Calculated properties

1. trigonal K2PbF6 (P-3m1, #164): HSE06 calculated E_gap 5.52 eV
2. MoS2: monolayer MoS2 with 3 H added and 1 S removed, structure 970cc3: r2SCAN energy relative to the starting structure -1.18 eV
3. In knocked out of GaP at +2% strain: PBEsol Frenkel pair formation energy 5.73 eV, relaxation volume Ω_rel of the pair 1.31 Å³
4. rhombohedral Sc2SiI2 (R-3m, #166): HSE06 calculated E_gap 0.28 eV
5. rhombohedral CsPbF3: r2SCAN cell volume per atom 22.1 Å3/atom [experiment: volume = 21.84 Å³/atom (diffraction)]
6. PbSb2O6-type SrSb2O6 (P-31m): HSE06 calculated E_gap 4.88 eV [experiment: band gap = 5.0 eV (powder, optical)]
7. MgO/NiO/ZnO/Ag(100) slab (ε = −0.3%): PBE surface work function 3.35 eV, E_ordering 204 meV, ideal work of adhesion 0.392 J m⁻²
8. CuS2 (Pnnm): r2SCAN E_form -0.19 eV/atom